At the MS2 level, garnet-type Co3Al2Si3O12 shows a K0 of 185 GPa. At the HSE06 level, tetragonal CdMoTeO6 (P-421m, tetragonal) shows a formation energy per atom of -1.48 eV per atom. At the r2SCAN0 level, hcp Mg (P63/mmc, hexagonal) shows a cell volume per atom of 22.6 Å3/atom. Experimentally, Mg (P63/mmc) has a volume of 23.24 Å³/atom (diffraction). According to r2SCAN+rVV10, MnP-type CrAs has a cell volume per atom of 16.5 Å3/atom. When it is measured, the volume is 15.57 Å³/atom (diffraction). According to HSE06, rock-salt PbTe (Fm-3m) (remark: too near zero to be told from an imaginary frequency; without LO-TO splitting) has a highest-frequency Γ mode without LO–TO splitting of 14 cm-1. In experiments on it, the highest zone-centre phonon is 31.69 cm⁻¹ (300 K, zone-centre TO phonon). According to optB86b-vdW, monoclinic Bi7O5F11 (C2, monoclinic) has a theoretical bandgap energy of 3.94 eV. In experiments on Bi7O5F11 (C2), the band gap is 4.05 eV (UV-vis diffuse reflectance). At the vdW-DF3-opt2 level, B4C (Cm) shows a theoretical minimum direct band gap of 3.14 eV. In experiments on B4C (rhombohedral, R-3m), the band gap is 2.1 eV (298 K, listed as direct). According to HSEsol, Ba2GdInSe5 (Cmc21) has a theoretical minimum direct band gap of 1.99 eV. In the lab, it shows a band gap of 2.24 eV (diffuse reflectance). At the HSE06 level, C15 GdFe2 (Fd-3m) shows a formation energy per atom of 0.09 eV per atom. Experiment gives it a formation enthalpy of -35 kJ/mol (at 298 K, by solution calorimetry). At the r2SCAN+D4 level, Au shows a compressional wave velocity vp of 3.17 km/s, a speed of sound (shear) of 1.04 km/s and a Debye temp. of 135 K. As measured, Au (Fm-3m) has a longitudinal speed of sound of 3.24 km/s (polycrystal, 295 K), a transverse speed of sound of 1200 m/s (293 K, hard drawn) and a Debye temperature of 170 K (fcc, 298 K). At the HSE06 level, chalcopyrite CuGaTe2 shows a formation energy per atom of -0.43 eV per atom. In the lab, CuGaTe2 (I-42d) shows a formation enthalpy of -168.2 kJ/mol. At the PBEsol level, orthorhombic Ba3GeS5 (Pnma, orthorhombic) shows a formation energy per atom of -1.66 eV per atom. According to HSE06, corrected for spin-orbit coupling, lillianite (Pb3Bi2S6) (remark: it relaxed far from the starting structure) has a theoretical bandgap energy of 0.49 eV. At the r2SCAN0 level, cubic NbN (Fm-3m, cubic) shows a formation energy per atom of -1.09 eV per atom. Experiment gives NbN (hexagonal) a formation enthalpy of -55.9 kcal/mol (298 K). At the PBE level, CsNbB2O6 (Pmn21) shows a formation energy per atom of -2.52 eV per atom. At the BEEF-vdW level, hexagonal Sc2Al (P63/mmc, hexagonal) shows a formation energy per atom of -0.35 eV per atom.